{"compound": "AlGa3BP5", "space_group": "R3m, rhombohedral", "method": "r²SCANh", "calculated minimum direct energy gap [eV]": 1.576}
{"compound": "Mg-Ti-Ir-Ga compound MgTiIrGa", "space_group": "F-43m, cubic", "method": "DFT-LDA", "calculated minimum direct energy gap [eV]": 1.209}
{"compound": "B1 magnesium telluride", "system": "+3% biaxial strain in the (111) plane", "method": "M06-SX", "calculated minimum direct energy gap [eV]": 2.720, "experiment": "unstrained MgTe (zincblende, F-43m): band gap 3.4 eV (direct, low temperature)"}
{"compound": "zinc aluminum bismuth oxide (Zn2AlBiO6)", "space_group": "R3, rhombohedral", "system": "-1% biaxial strain in the (11-20) plane", "method": "HSE06 hybrid DFT", "calculated minimum direct energy gap [eV]": 2.612}
{"compound": "In3Ba3Ge2SbO14", "space_group": "P321, trigonal", "method": "DD-r²SCANH+SOC", "calculated minimum direct energy gap [eV]": 5.809}
{"compound": "thallium barium tin telluride (Tl2BaSn2Te4)", "space_group": "C2/m, monoclinic", "system": "+3% uniaxial strain along [010], other dimensions held", "method": "HSE06 hybrid DFT", "calculated minimum direct energy gap [eV]": 1.185}
{"compound": "barium calcium palladium oxide (BaCaPd2O6)", "space_group": "Amm2, orthorhombic", "method": "DD-PBE0", "calculated minimum direct energy gap [eV]": 1.554}
{"compound": "γ-triphosphorus pentanitride", "method": "PBE0-1/3", "calculated minimum direct energy gap [eV]": 6.383}
{"compound": "β-cristobalite-type GeO2", "space_group": "I-42d", "system": "+2% biaxial strain in the (001) plane", "method": "DD-RSH-CAM", "calculated minimum direct energy gap [eV]": 8.646, "experiment": "unstrained GeO2 (rutile, P42/mnm): band gap 4.6 eV (single crystal, spectroscopic ellipsometry)"}
{"compound": "gallium aluminum nitride (GaAl3N4)", "space_group": "P-43m, cubic", "system": "+0.75% biaxial strain in the (001) plane", "method": "PBEsol+D3(BJ)", "calculated minimum direct energy gap [eV]": 3.224, "experiment": "Al0.75Ga0.25N (alloy, wurtzite, P63mc): band gap 5.25 eV (film, 300 K, deep-UV photoluminescence)"}
{"compound": "Cd2MgSTe2", "space_group": "P3m1, trigonal", "method": "N12", "calculated minimum direct energy gap [eV]": 0.869}
{"compound": "I8BrCl3", "space_group": "P1, triclinic", "method": "HSE06+D3(BJ)", "calculated minimum direct energy gap [eV]": 2.415}
{"compound": "indium scandium molybdenum oxide (InScMo2O8)", "space_group": "P-3m1, trigonal", "method": "HSE06 hybrid DFT", "calculated minimum direct energy gap [eV]": 3.780}
{"compound": "GeTiO4", "space_group": "Pmma", "system": "on the lattice of HfTiO4", "method": "HSE06 hybrid DFT", "calculated minimum direct energy gap [eV]": 3.633}
{"compound": "ZrSi2C3", "space_group": "Imm2, orthorhombic", "method": "EV93", "calculated minimum direct energy gap [eV]": 0.545}
{"compound": "Al7P2As3Sb2", "space_group": "R3m", "method": "r²SCAN0", "calculated minimum direct energy gap [eV]": 2.228}
{"compound": "Ga2PAs", "space_group": "P3m1", "system": "+3.38% shear strain between [11-20] and [1-100]", "method": "WC", "calculated minimum direct energy gap [eV]": 0.617, "experiment": "GaP0.5As0.5 (alloy, F-43m): smallest direct gap 2.04 eV (polycrystal, 1e+17 carriers per cm³, 300 K, electroreflectance)"}
{"compound": "MgCdZn2O4", "space_group": "Cmmm", "system": "+2.25% shear strain between [010] and [001]", "method": "HSE06 hybrid DFT", "calculated minimum direct energy gap [eV]": 2.521, "strain energy per atom [meV atom⁻¹]": 0.993, "shearing stress [GPa]": 1.345}
{"compound": "ScSbS2", "space_group": "P1", "system": "on the lattice of ScBiS2", "method": "HSE06 hybrid DFT", "calculated minimum direct energy gap [eV]": 1.966}
{"compound": "germanium(IV) nitride (Ge3N4)", "space_group": "P31c, trigonal", "system": "+2.4% uniaxial strain along [11-20], other dimensions held", "method": "DFT-LDA", "calculated minimum direct energy gap [eV]": 2.124}
{"compound": "cadmium yttrium oxide (CdY2O4)", "space_group": "Cmcm, orthorhombic", "method": "HSE06 hybrid DFT", "calculated minimum direct energy gap [eV]": 4.366}
{"compound": "Ag2CdGeS2Se2", "space_group": "Fmm2", "method": "r²SCANh", "calculated minimum direct energy gap [eV]": 1.130}
{"compound": "Sr2SH2", "space_group": "I4/mmm", "system": "on the lattice of Ba2SH2", "method": "HSE06 hybrid DFT", "calculated minimum direct energy gap [eV]": 3.212}
{"compound": "magnesium cadmium zinc telluride (MgCdZn2Te4)", "space_group": "P3m1, trigonal", "method": "DFT (PBEsol)", "calculated minimum direct energy gap [eV]": 0.891}
{"compound": "rubidium scandium chloride (Rb2ScCl5)", "space_group": "P4/mmm, tetragonal", "method": "N12-SX", "calculated minimum direct energy gap [eV]": 4.957}
{"compound": "Ca2SbN3", "space_group": "C2/c, monoclinic", "method": "HSE06 hybrid DFT", "calculated minimum direct energy gap [eV]": 2.511}
{"compound": "Al3InP2As2", "space_group": "Pmm2, orthorhombic", "method": "LAK", "calculated minimum direct energy gap [eV]": 2.009}
{"compound": "Zn3MgS3Se", "space_group": "Amm2, orthorhombic", "system": "-2% biaxial strain in the (001) plane", "method": "DFT (PBEsol)", "calculated minimum direct energy gap [eV]": 1.837}
{"compound": "rubidium copper antimonide (Rb5CuSb2)", "space_group": "R-3m, rhombohedral", "system": "on the lattice of K5CuSb2", "method": "CAM-B3LYP", "calculated minimum direct energy gap [eV]": 4.429}
{"compound": "BaNiO3", "space_group": "P63mc", "method": "PBEsol+SOC", "calculated minimum direct energy gap [eV]": 1.133}
{"compound": "4H-SiC", "space_group": "P63mc", "system": "+2.4% uniaxial strain along [11-20]", "method": "ωB97X", "calculated minimum direct energy gap [eV]": 9.520, "experiment": "unstrained SiC (cubic, F-43m): smallest direct gap 6.0 eV (300 K)"}
{"compound": "CaCd2Ga2N4", "space_group": "Cm", "method": "GW (G0W0 from r²SCAN)", "calculated minimum direct energy gap [eV]": 0.926}